Calculated properties

Crystal & Space group & Case & Theory & Remark & Mean atomic volume [Å³/atom] & experiment \\
\hline
Mg2Zn2Se3Te & Pm & - & PET-OMAD-S (machine-learned potential) & - & 25.7 & - \\
gamma titanium monoaluminide & - & - & DFT (r2SCAN) & - & 16.0 & - \\
MnGeN$_{2}$ (manganese germanium nitride) & P3m1 & +2% (0001) biaxial strain & SevenNet-0 (machine-learned potential) & not the ground state & 12.5 & - \\
SrCaCr$_{2}$O$_{4}$ & I4/mmm & - & SevenNet-0 (machine-learned potential) & not the ground state & 13.7 & - \\
CsNa$_{2}$CuS$_{2}$ & P4mm & - & DFT-PBEsol & - & 27.6 & - \\
Fe$_{2}$Pt$_{3}$Ni$_{3}$ & P4mm & uniaxial [001] strain of +2% & MACE-MPA-0 (machine-learned potential) & - & 13.3 & - \\
In2SbAs & P-4m2 & - & SevenNet-l3i5 (machine-learned potential) & - & 33.0 & - \\
LiV2OF7 & Cm & - & PBE+U & - & 13.1 & - \\
SrHf7 & Pmm2 & +2.25% biaxial strain in the (001) plane & SevenNet-0 (machine-learned potential) & doubtful: it relaxed to a cell whose proportions differ from the given one's by over 8% & 25.0 & - \\
fcc metallic rhodium & - & - & DFT-PBE & - & 14.1 & volume 13.75 Å³/atom (diffraction) \\
PtNiSi$_{2}$ & Pmn2$_{1}$ & -3% (001) biaxial strain & PET-MAD-S 1.6 (machine-learned potential) & - & 13.2 & - \\
VReS2Te2 & Pm, monoclinic & - & PBE+D3(BJ) & - & 20.2 & - \\